First-principles data

LiMnSe2 (space group I-42d) / r2SCAN meta-GGA / site magnetic moment (max.): 3.84 μ_B / magnetization: 0.49 T / abs((N_↑ − N_↓)/(N_↑ + N_↓)) at E$_F$: 100 % / energy by which FM order is favored over the best competing order: 38 meV per magnetic atom
NbRu$_3$Sn$_2$ (space group No. 164) / GGA-PBE / site magnetic moment (max.): 0.17 μ_B / magnetization: 0.06 T / abs((N_↑ − N_↓)/(N_↑ + N_↓)) at E$_F$: 18 % / energy by which FM order is favored over the best competing order: 1 meV per magnetic atom
Fe$_9$O$_{16}$Zn$_3$ (space group No. 115) / r²SCAN+U / volume per atom: 10.8 Å^3/atom
CoGaNi$_2$Se$_4$ (space group No. 1) / r2SCAN meta-GGA / formation energy: -0.39 eV/atom
F$_5$KMnNiO (space group No. 44) / r²SCAN+U / D$_{calc}$: 3.79 g cm⁻³ / decomposition energy (negative if stable): 152 meV atom⁻¹
Rb2CaTa2O7 (space group I4/mmm) / r²SCAN+rVV10 / D$_{calc}$: 6.48 g cm⁻³ / decomposition energy (negative if stable): -19 meV atom⁻¹ / cohesive energy per atom: 6.37 eV/atom
MgNi$_2$Ti (space group No. 225) / r2SCAN meta-GGA / D$_{calc}$: 5.91 g cm⁻³ / decomposition energy (negative if stable): 78 meV atom⁻¹ / cohesive energy per atom: 4.19 eV/atom / DOS at E$_F$: 0.74 per eV per atom
AuNaSi (space group No. 74) / r²SCAN+rVV10 / volume per atom: 22.0 Å^3/atom
ZrOsB (space group Pmma) / r2SCAN meta-GGA / volume per atom: 13.4 Å^3/atom
Ge$_3$P$_3$Rh (space group No. 8), start: r²SCAN / GW (G0W0@r²SCAN) / computed electronic band gap: 1.34 eV
proustite Ag$_3$AsS$_3$ / r²SCAN+rVV10 / D$_{calc}$: 5.62 g cm⁻³ / decomposition energy (negative if stable): -3 meV atom⁻¹ / cohesive energy per atom: 3.27 eV/atom; vs expt.: density = 5.5 g/cm³ (proustite)
CsI$_3$Li$_2$ (space group No. 115) / HSE06 hybrid DFT / computed smallest direct band-gap energy E$_g$,dir: 5.05 eV
O$_3$W (space group No. 183) / HSE06 hybrid DFT / volume per atom: 14.2 Å^3/atom; vs expt.: O3W (P21/c): volume = 13.24 Å³/atom (diffraction)
rhombohedral O$_3$PbZr (space group No. 161) / an optimally tuned hybrid (PBE-based) / tuned short-range Hartree–Fock exchange fraction: 20.0 % / WF spread Ω for the orbital used to tune the hybrid: 2.40 Å²
Ac$_2$NiO$_6$Pd (space group No. 14) / r²SCAN+rVV10 / site magnetic moment (max.): 1.43 μ_B / magnetization: 0.00 T / energy by which FM order is favored over the best competing order: -68 meV per magnetic atom
Rb2CoO3 (space group Cmcm) / r2SCAN meta-GGA / site magnetic moment (max.): 2.76 μ_B / magnetization: 0.00 T / energy by which FM order is favored over the best competing order: -380 meV per magnetic atom